| formula | symmetry | case | theory | remark | result | experiment |
|---|---|---|---|---|---|---|
| BiYO₂Te | I4mm, no. 107 | - | LDA | - | calculated density 8.148 g/cm3; average nearest-neighbour interatomic distance 2.461 Å; lattice constant a 3.888 Å; c 12.34 Å; average Y-site bond length (4 nearest neighbors) 2.231 Å | - |
| Hg3Zn5S8 | Pm | - | LDA | - | orientationally averaged effective hole mass (harmonic average) 0.268 m0 | - |
| FePtNi4 | P3m1 | -1% biaxial strain in the (0001) plane | PBE | - | net magnetic moment μ 0.89 μB per atom | - |
| InAlP₂ | P3m1, no. 156 | +1% biaxial strain parallel to (0001) | GW (G0W0@PBE) | - | calculated E_g^dir 1.869 eV | Al0.5In0.5P (alloy, F-43m): smallest direct gap 2.69 eV (film, 5 K) |
| TaSbO₅ | I4mm, no. 107 | - | PBEsol | - | effective mass of electrons 0.92 m0 | - |
| Ag₄AsF | R3̄m, no. 166 | - | PET-MAD-S 1.6 (machine-learned potential) | - | formation enthalpy -0.27 eV per atom | - |
| VCoSi | F-43m | +1% uniaxial strain along [001] | PBE | - | energy difference ΔE with respect to the unstrained lattice 0.967 meV atom⁻¹; uniaxial tensile stress (negative in compression) 2.386 GPa | - |
| Li₃Al₂Bi₂ | C2/m, no. 12 | -2.4% biaxial strain parallel to (100) | PET-OMAD-S (machine-learned potential) | - | cell volume per atom 22.2 Å³ per atom | - |
| Rb₂P₃ | Fmmm, no. 69 | - | r²SCAN | - | calculated band gap E_g 0.99 eV | - |
| rock-salt stannous telluride | Fm3̄m, no. 225 | at 1.5 gigapascals | r²SCAN | - | cell volume per atom 31.3 Å³ per atom | SnTe (Fm-3m) at ambient pressure: volume 31.55 Å³/atom (diffraction) |
| manganese bismuthide | P6₃/mmc, no. 194 | at 6 gigapascals | PBEsol | - | calculated band gap E_g 0.00 eV | MnBi (low-temperature phase, NiAs type, P63/mmc) at ambient pressure: band gap 0 eV (metallic, no gap) |
| RbAu3S2 | C2/m | -0.75% uniaxial strain along [010] | PBE | - | calculated E_g^dir 1.450 eV | - |
| WCoCu | P3₁12, no. 151 | at the lattice parameters of WCoAl | LDA | - | calculated band gap E_g 0.00 eV | - |
| CdI2-type hafnium(IV) sulfide | - | - | r2SCAN+rVV10 | without LO-TO splitting | highest Γ-point phonon frequency 337 1/cm | highest zone-centre phonon 338 cm⁻¹ (Raman at room temperature) |
| GeSi₃ | P4̄m2, no. 115 | - | AM05 | - | elastic stiffness constant C33 141.7 GPa; elastic stiffness constant C44 70.04 GPa | - |
| Ruddlesden–Popper Li₂SrTa₂O₇ | I4/mmm, no. 139 | (001)-plane biaxial strain: +2.4%, cell clamped out of plane | PBE | - | average nearest-neighbour interatomic distance 2.073 Å; shortest bond length from Li to its first coordination sphere 2.135 Å; longest center-to-vertex distance in the Li coordination polyhedron 2.135 Å | - |
| NbZrN2 | P-6m2 | - | PBEsol | - | lowest zone-centre optic mode frequency (negative when imaginary) 167.4 1/cm | - |
| HfNb5N6 | Cmmm | - | SCAN | doubtful: it includes the strain energy of another functional's geometry | formation enthalpy -1.29 eV per atom | - |
| NiIn₄ | I4/mmm, no. 139 | - | PBE | - | calculated density 7.646 g/cm3; average nearest-neighbour interatomic distance 2.940 Å; lattice constant a 3.206 Å; c 21.89 Å; average Ni-site bond length (8 nearest neighbors) 2.762 Å | - |
| SnO2 | P6222 | - | PBE+D3(BJ) | doubtful: it includes the strain energy of another functional's geometry | formation enthalpy -1.26 eV per atom | SnO2 (rutile, P42/mnm): formation enthalpy -2.006 eV/atom |
| Ir4GeSi | R-3m | - | MACE-MPA-0 (machine-learned potential) | - | bulk modulus B_0 235 GPa | - |
| VSn₂S₆ | P3̄m1, no. 164 | -2% biaxial strain parallel to (0001) | LDA | doubtful | density of states within about 0.2 eV of the Fermi energy 0.215 states/eV per atom; spin polarization near the Fermi level 87.83 % | - |
| hexagonal diamond Si | P63/mmc | +1.2% biaxial strain in the (0001) plane | PBEsol | - | lattice constant a 3.872 Å; c 6.300 Å; calculated density 2.280 g/cm3; average nearest-neighbour interatomic distance 2.368 Å; shortest bond length from Si to its first coordination sphere 2.368 Å; longest center-to-vertex distance in the Si coordination polyhedron 2.370 Å | unstrained Si (diamond, Fd-3m): density 2328 kg/m³ (298 K); unstrained Si (δ-Si, α-La type, P63/mmc): a = 3.8, c = 6.28 Å (decompressed from β-Si) |
| NbHfSTe₃ | P3m1, no. 156 | - | LAK | doubtful: it includes the strain energy of another functional's geometry | formation enthalpy -0.79 eV per atom | - |
| rhombohedral LaGaO3 | R-3c | +0.75% uniaxial strain along [0001] | LDA | - | effective mass of electrons 0.47 m0 | - |
| Nb₆PbGe | P6̄m2, no. 187 | - | optB86b-vdW | - | calculated band gap E_g 0.00 eV | - |
| InBAlN₃ | P2₁, no. 4 | - | PBEsol | without LO-TO splitting | highest Γ-point phonon frequency 890 1/cm | - |
| SnGeSe₂ | - | two-dimensional structure, biaxial in-plane strain ε = +1.5% | LDA | - | energy difference ΔE with respect to the unstrained lattice 3.379 meV atom⁻¹; average in-plane stress σ_2D (+ tensile, − compressive) 1.677 N/m | - |
| NiAs-type PtSn | - | uniaxial strain ε = -2% along [112̄0] | PBEsol | without LO-TO splitting | highest Γ-point phonon frequency 190 1/cm | - |
| AgZnH₂ | P4/mmm, no. 123 | - | r²SCAN | - | density of states within about 0.2 eV of the Fermi energy 0.157 states/eV per atom; average Fermi velocity 11.48 10⁵ m/s | - |
| indium mononitride | F4̄3m, no. 216 | (111)-plane biaxial strain: +3%, cell clamped out of plane | r²SCAN | - | energy difference ΔE with respect to the unstrained lattice 26.61 meV atom⁻¹; mean in-plane normal stress in the tension-positive convention 8.754 GPa | - |
| lacunar spinel V₄GaS₈ | F4̄3m, no. 216 | - | SCAN | - | net magnetic moment μ 0.38 μB per atom | saturation moment per atom 0.062 μB |